Compound, Symmetry, System, Functional, Remark, Theoretical direct band gap [eV], measured
ordered Sn0.5Si0.5O2, Cmmm, on the lattice of GeSiO4, GW (G0W0@LDA), -, 6.572, -
Ba2S3, I4_1md, -, HSE06@PBE, -, 2.638, -
SbNbO4, Cmmm, -, HSE06@PBE, -, 1.516, SbNbO4 (Pna21): band gap 3.12 eV (powder)
ordered Zr0.25Ti0.75O2, P-4m2, -, DFT-r2SCAN, -, 2.663, -
ordered NaCl0.6Br0.4, Immm, -, DFT-PBE, -, 4.311, -
BiI3, P-31m, -, PBE+D3(BJ), -, 2.206, "BiI3 (R-3): smallest direct gap 1.96 eV (single crystal, spectroscopic ellipsometry)"
rutile TiO2, -, -0.75% biaxial strain in the (001) plane, GW (G0W0@PBE), -, 3.272, "unstrained TiO2 (rutile, P42/mnm): smallest direct gap 3.2 eV"
Ru2GeSi, P21, +3% uniaxial strain along [100], HSEsol, "doubtful: the step to a band edge, which was taken from another method's bands, may not hold here", 0.543, "unstrained RuSi0.5Ge0.5 (alloy, P213): band gap 0.2 eV (electrical transport)"
Ta2O5, Pmmn, -, GLLB-SC, -, 5.129, "Ta2O5 (Amm2): band gap 4.0 eV (powder, diffuse reflectance)"
cubic SrTiO3, Pm-3m, +2% uniaxial strain along [001], r2SCAN+D3(BJ), -, 2.607, "unstrained SrTiO3 (perovskite, Pm-3m): smallest direct gap 3.75 eV (ellipsometry)"
Sc2Ge2Te5, P-3m1, "+3% uniaxial strain along [1-100], other dimensions held", PBEsol0, -, 1.610, -
InGa3TeSe3, P3m1, +0.75% biaxial strain in the (0001) plane, PBE0, -, 1.642, -
Mg3CdZn2S6, P3m1, on the lattice of Mg3CdZn2Se6, HSE06@PBE, -, 2.408, -
hexagonal La2O3, P-3m1, -, LAK, -, 4.437, "La2O3 (C-form, Ia-3): optical gap 5.6 eV (film, onset of strong absorption, UV absorption edge)"
tetragonal HfO2, -, -1% uniaxial strain along [001], PBE0@PBE, -, 7.234, unstrained HfO2 (phase not stated): smallest direct gap 5.9 eV
ordered Hf0.5Zr0.5O2, P-4m2, +1% biaxial strain in the (110) plane, PBE0, -, 6.681, -
ordered Mg0.5Zn0.5O, R-3m, -, GW (G0W0@PBE), -, 4.939, "Mg0.5Zn0.5O (alloy, P63mc): band gap 4.5 eV (film)"
ordered In0.5GaAl0.5O3, R3, -, HSE06@PBE, -, 4.147, -
TiGeSiO6, P2, -3% biaxial strain in the (001) plane, DFT-HSE06, -, 6.175, -
ordered Na0.5Li2.5P, P3m1, "+2% biaxial strain in the (0001) plane, other dimensions held", GW (G0W0@PBE), -, 2.528, -
Cu2InGaO4, C2/m, +2% uniaxial strain along [001], r2SCANh+D4, -, 1.847, -
ordered InGa0.5Al0.5S3, R3, -, DFT-PBEsol, -, 1.060, -
ordered AgTa0.5Nb0.5O3, R3, +1% biaxial strain in the (0001) plane, rev-vdW-DF2, -, 2.026, -
AlGa2N3, Imm2, "+1.5% biaxial strain in the (001) plane, other dimensions held", PBE0@PBE, -, 4.186, "AlGa2N3 (alloy, P63mc): band gap 4.09 eV (film, photoluminescence peak)"